DFT results

Li4Ca3Si2N6 [C2/m]; r2SCAN; rigidity modulus 78 GPa; elastic modulus 188 GPa
BaMg2Bi2 [P-3m1]; r²SCAN+rVV10; atomic volume 33.8 Å³ per atom [experiment: volume 33.63 Å³/atom (diffraction)]
Ga2Al4O9 [C2/m]; r2SCAN; compression modulus 197 GPa
Co21Ga2B6 [Fm-3m]; r2SCAN; net magnetic moment μ 0.90 Bohr magnetons per atom
Zr6CN5 [C2/m]; r2SCAN (remark: 100% if the elements aren't told apart); fraction of the Wulff shape covered by the predominant {hkl} family 67 %
Ir2(SeO3)3 [P63/m]; r²SCAN, with faces that a learned potential relaxed and DFT didn't; 5 nm particle formation energy from slabs optimized with a machine learning potential rather than DFT -0.590 eV/atom
Cs3SiB11H2 [Cmcm]; r²SCAN+rVV10; compression modulus 54 GPa
SnS2 [Pnma]; r²SCAN+rVV10; rigidity modulus 24 GPa; elastic modulus 61 GPa
ScTe2 [P-3m1]; rev-vdW-DF2; enthalpy of formation -0.92 eV/atom
Sm2Th2UO10 [R-3m]; r2SCAN (remark: 4f moments left out); net magnetic moment μ 0.00 Bohr magnetons per atom
In5Al7O18 [Cm]; a search for surface states (r²SCAN) (remark: a learned potential puts a cut that couldn't be used 1.26 J/m² lower); calculated intrusion of filled surface bands into the bulk gap 0.94 eV; calculated extent of unoccupied surface states into the band gap 0.55 eV
AlNbCl8 [Cmcm]; r²SCAN+rVV10; net magnetic moment μ 0.00 Bohr magnetons per atom
Sc3Ag2Zn2 [I4/mmm]; r2SCAN; compression modulus 88 GPa
TaOsIr2 [P4/mmm]; r2SCAN; transport spin polarization (negative if minority spins dominate) 0.00 %; lowest intraband plasma frequency over all polarization directions 5.65 eV; largest principal value of the plasma frequency tensor 6.70 eV; ρ_0λ 9.0 10⁻¹⁶ Ω m²; resistivity–mean free path product along the most favorable axis 7.3 10⁻¹⁶ Ω m²; ρλ along the worst axis 10.1 10⁻¹⁶ Ω m²
WRu2Ir [Ama2]; r2SCAN; enthalpy of formation -0.23 eV/atom
IrInSn (111) surface [F-43m]; r2SCAN; specific surface energy 0.86 J/m²
orthorhombic ZnSiN2; r²SCAN+rVV10; rigidity modulus 126 GPa; elastic modulus 318 GPa
ordered Mg0.25Zn0.75O [Pmc21]; r²SCANh; calculated lowest direct bandgap 2.70 eV; mass per unit volume 5.03 g/cc; energy relative to competing phases 27 meV atom⁻¹ [experiment: Mg0.25Zn0.75O (alloy, wurtzite, P63mc): band gap 3.8 eV (film, 300 K, optical absorption)]
Sr3Ir8Ge7Si (001) surface [P4mm]; r2SCAN; specific surface energy 0.30 J/m²
HgZn2Ge3I12 [Pm]; r2SCAN; atomic volume 39.6 Å³ per atom
BaSrPd4Si4 (001) surface [P4/mmm], different surface termination; r2SCAN; specific surface energy 0.90 J/m²
Wadsley–Roth Nb12WO33; r2SCAN; compression modulus 170 GPa
Ge2W8Se13S16 [P-1], neutral W vacancy; r²SCAN+rVV10; change in total cell magnetization due to one vacancy 0.00 Bohr magnetons
tetragonal double perovskite Sr2GaSbO6; r²SCAN+rVV10; mass per unit volume 6.36 g/cc; atomization energy per atom 5.23 eV/atom [experiment: density 6.22 g/cm³ (tetragonal)]
Sr8CuIn14SbSe16S16 [Pm]; HSEsol; calculated band gap 1.24 eV
LiRhAl2 [Fm-3m]; r2SCAN; atomic volume 13.5 Å³ per atom [experiment: volume 13.35 Å³/atom (diffraction)]
V3Ni13Zn2 [Cmmm]; r2SCAN (remark: the magnetic order is undecided); net magnetic moment μ 0.00 Bohr magnetons per atom
alpha-PbO2 (120) surface; r²SCAN+rVV10; specific surface energy 1.20 J/m²
Cr2SnF8 [P2/c]; r2SCAN; highest magnetic moment on any atom 2.39 Bohr magnetons; magnetization 0.00 T; energy of the lowest non-ferromagnetic order relative to the ferromagnetic state -4 meV per magnetic atom
HfNb8WC8H2 (010) surface [Cm]; r2SCAN (remark: on (010), N next to Hf and Nb, H to C); dissociative chemisorption energy of NH3 with fragments on neighbouring sites at the r²SCAN level -0.63 eV
AuGaSe2 [I-42d]; r²SCAN+rVV10; net magnetic moment μ 0.00 Bohr magnetons per atom
NaSr14B5N15 [P4/m]; r2SCAN; compression modulus 70 GPa